DFT results

GeO4Ti (space group Cmmm) by HSE => calculated minimum direct energy gap 2.90 eV, calculated band-gap energy (incl. SOC) 2.90 eV
vanadium monotelluride (space group P4/nmm) by r2SCAN+rVV10 => calculated minimum direct energy gap 0.23 eV, calculated band-gap energy (incl. SOC) 0.22 eV
Cd2Cl6Sr (space group P-31m) by HSE => calculated minimum direct energy gap 5.52 eV
CuS7SiY3 (space group P63) by HSE => calculated minimum direct energy gap 2.98 eV
scandium orthoniobate (space group I41/a) by HSE => calculated minimum direct energy gap 5.23 eV [experiment: ScNbO4 (monoclinic wolframite-type, P2/c): band gap 4.8 eV (powder, UV-vis diffuse reflectance)]
AsIn2P (space group P-4m2) by HSE => calculated minimum direct energy gap 0.89 eV
orthorhombic vanadium(III) orthophosphate (space group Cmcm) by r2SCAN+U => calculated minimum direct energy gap 1.52 eV
Sr2Te3 (space group P-1) by HSE => calculated minimum direct energy gap 1.34 eV
MgSn2O3 (space group Pnma) by HSE => calculated minimum direct energy gap 2.11 eV, density 5.42 g cm⁻³, formation energy ΔEcp relative to the most competing phases 109 meV per atom
Ba3Ca2N6Si2 (space group C2/c) by HSE => calculated minimum direct energy gap 2.77 eV
lithium strontium orthosilicate (space group P3121) by HSE => calculated minimum direct energy gap 6.68 eV
C2H9P2O6N (space group P-1) by HSE => calculated minimum direct energy gap 7.60 eV